With GFN1-xTB (tight binding), we obtain for orthorhombic InGaAlP3 (#44) (remark: without LO-TO splitting) a highest zone-center phonon frequency of 380 cm⁻¹.
Calculations on Zn10SSe8Te (Cm) with PET-MAD-S 1.6 (machine-learned potential) (remark: without LO-TO splitting) yield a highest zone-center phonon frequency of 289 cm⁻¹.
Calculations on trigonal ordered Ge0.75Sn0.25 (#156) with DFT (PBEsol) (remark: without LO-TO splitting) yield a highest zone-center phonon frequency of 271 cm⁻¹.
Calculations on MoSn2 (P6422) with MACE-MPA-0 (machine-learned potential) (remark: without LO-TO splitting) yield a highest zone-center phonon frequency of 154 cm⁻¹.
With PET-OMat-S (machine-learned potential), we obtain for cubic CdO (#216) ((001) in-plane biaxial strain of -0.75%) (remark: without LO-TO splitting) a highest zone-center phonon frequency of 324 cm⁻¹. Experiment gives unstrained CdO (rocksalt, Fm-3m) a highest zone-centre phonon of 262 cm⁻¹ (infrared measurements).
With DFT (PBE), we obtain for α-Sc (at a pressure of 4.5 GPa) (remark: without LO-TO splitting) a highest zone-center phonon frequency of 255 cm⁻¹. As measured, Sc (P63/mmc) at ambient pressure has a highest zone-centre phonon of 230.5 cm⁻¹ (inelastic neutron scattering).
With GFN1-xTB (tight binding), we obtain for orthorhombic SnSi2Ge3 (#44) ((001) in-plane biaxial strain of -2.4%) (remark: without LO-TO splitting) a highest zone-center phonon frequency of 365 cm⁻¹.
With DFT (PBEsol), we obtain for RbSr2AsI2 (P-6m2) (remark: without LO-TO splitting) a highest zone-center phonon frequency of 169 cm⁻¹.
Calculations on tetragonal RuNiIrAl2 (#107) with MACE-MPA-0 (machine-learned potential) (remark: doubtful: it relaxed to a cell whose proportions differ from the given one's by over 8%; without LO-TO splitting) yield a highest zone-center phonon frequency of 336 cm⁻¹.
With SevenNet-l3i5 (machine-learned potential), we obtain for Sr2YNbO6 (P4/mmm) (remark: without LO-TO splitting) a highest zone-center phonon frequency of 789 cm⁻¹.
With DFT (PBEsol), we obtain for Zn2SeS (P63mc) (remark: without LO-TO splitting) a highest zone-center phonon frequency of 329 cm⁻¹.
With DFT (PBEsol), we obtain for B2 RhAl (#221) (at a pressure of 6 GPa) (remark: without LO-TO splitting) a highest zone-center phonon frequency of 303 cm⁻¹.